DFT results

compound	space group	theory	result	measured
HfCe3O7	Cmcm, #63	r²SCAN+U	Drude plasma energy ħΩ_p 0.25 eV; square root of the mean-square Fermi velocity 0.15 ×10⁵ m/s; ρλ 141 ×10⁻¹⁶ Ω m²; lowest plasma frequency ω_p 0.15 eV; maximum plasma frequency 0.30 eV; ρ_0λ along the best axis 105 ×10⁻¹⁶ Ω m²	-
Au5Rh2La5	C2/m, #12	r²SCAN	n(Au 5d) per atom summed over filled states 9.6; occupied Au 5d band centre relative to E_F -4.89 eV	-
Mg3Rh5Si6	Pmmn	r²SCAN	real permittivity ε′ at 633 nm -3.1; absorptive part ε_2 of the complex permittivity for 633 nm light 15	-
SnBeK2F6	P1, #1	r²SCAN + SOC	r2SCAN band gap with spin-orbit coupling 5.16 eV	-
Mn4P6ON12	I-43m	r²SCAN	elastic stiffness constant C11 232 GPa; elastic stiffness constant C12 122 GPa; elastic stiffness constant C44 90.2 GPa	-
Nb2TaSi6	C222, #21	r²SCAN	Ta 5d partial density of states at the Fermi level per eV per Ta atom 0.67; Nb 4d partial density of states at the Fermi level per eV per Nb atom 0.72; Si 3p partial density of states at the Fermi level per eV per Si atom 0.11	-
Ga3Pt4MnSr2	P-4m2, #115	r²SCAN	Drude plasma energy ħΩ_p 2.64 eV; square root of the mean-square Fermi velocity 3.48 ×10⁵ m/s; ρλ 26.8 ×10⁻¹⁶ Ω m²; lowest plasma frequency ω_p 2.37 eV; maximum plasma frequency 2.77 eV; ρ_0λ along the best axis 23.8 ×10⁻¹⁶ Ω m²	-
AsOF	Pna2_1, #33	r²SCAN+rVV10	bandgap pressure coefficient α_P -17.6 meV/GPa; theoretical ∂E_g/∂(ln V) 0.20 eV; theoretical dE_g^dir/d ln V 0.08 eV; incompressibility K 11.6 GPa	-
cubic BiK3	-	HSE	theoretical minimum direct band gap 0.78 eV; theoretical electronic band gap E_g with SOC included 0.30 eV; theoretical lowest direct bandgap including spin-orbit interaction 0.30 eV	-
Ga3MgBa	I-4m2, #119	r²SCAN	Drude plasma energy ħΩ_p 4.05 eV; square root of the mean-square Fermi velocity 6.32 ×10⁵ m/s; ρλ 20.4 ×10⁻¹⁶ Ω m²; lowest plasma frequency ω_p 3.23 eV; maximum plasma frequency 4.41 eV; ρ_0λ along the best axis 18.3 ×10⁻¹⁶ Ω m²	-
Zr2SiSb3	P-4m2, #115	r²SCAN	unscreened intraband plasma energy 3.41 eV; minimum Drude plasma frequency over polarization directions 1.75 eV; lowest plasmon energy 17.11 eV; solar absorptivity of the opaque material 48 %; daylight transmission at 10 nm thickness 14 %; width of the energy range where the principal components of Re ε differ in sign 0.00 eV	-
V4P3	C2/m, #12	r²SCAN	volume per atom 13 Å3/atom	-
WMg2AgO6	P2_1/c, #14	r²SCAN	elastic stiffness constant C44 70.6 GPa; elastic stiffness constant C55 68.9 GPa; elastic stiffness constant C66 68.3 GPa; elastic stiffness constant C15 -10.5 GPa; elastic stiffness constant C25 -12.0 GPa; elastic stiffness constant C35 3.5 GPa	-
CuC10N4H4S4Cl2	P-1, #2	r²SCAN+rVV10	volume per atom 13 Å3/atom	volume 13.74 Å³/atom (298 K, diffraction)
CaPd2Ga3	P6/mmm	r²SCAN	enthalpy of formation -0.7 eV/atom	-
Ti3NbV2P6O24	R3, #146	HSE	highest V on-site moment magnitude within atom-centered spheres 2.34 μ_B; highest Ti on-site moment magnitude within atom-centered spheres 0.70 μ_B	-
Rh4MgSr2P3	P-4m2, #115	r²SCAN	volume per atom 17 Å3/atom	-
In6Pd4Ba	I-42m, #121	r²SCAN	L* (CIELAB colour) 82; CIELAB a* 0.00; b* coordinate in CIELAB colour space 2; CIELAB chroma C* 2	-
SeF	P1, #1	r²SCAN+rVV10	bandgap pressure coefficient α_P -238 meV/GPa; theoretical ∂E_g/∂(ln V) 2.52 eV; theoretical dE_g^dir/d ln V 2.26 eV; incompressibility K 10.6 GPa	-
Al3Tl2NaF12	R-3m, #166	r²SCAN	volume per atom 14 Å3/atom	-
PSe2	C2/m	r²SCAN+rVV10	density 4.43 g/cm3	-
Sn2NaSbCl8	P2/m, #10	r²SCAN+rVV10	electron DOS effective mass 2.4 m_e; effective DOS N_c (T = 300 K) 9.2e+19 cm^-3; E_CB2 − E_CB1 0.00 eV; hole mass 0.66 m_e; m_dh* 0.68 m_e; N_V (300 K) 1.4e+19 cm^-3	-
Na3Y(CO3)3	Ama2	r²SCAN shifted to the HSE06 gap	direct optical absorption onset E_onset at 1 μm⁻¹ 7.19 eV; theoretical E_onset − E_g 0.27 eV; direct optical absorption onset E_onset at 10 μm⁻¹ 7.75 eV; optical absorption coefficient for vertical transitions at a wavelength of 589 nm 0.00 per μm; limiting efficiency of a 0.5-micrometre-thick solar cell based on the direct absorption spectrum 0.0 %	-
Fe5Ti3P4	Pm, #6	r²SCAN	Ti 3d partial density of states at the Fermi level per eV per Ti atom 0.45; Fe 3d partial density of states at the Fermi level per eV per Fe atom 0.64; P 3p partial density of states at the Fermi level per eV per P atom 0.059	-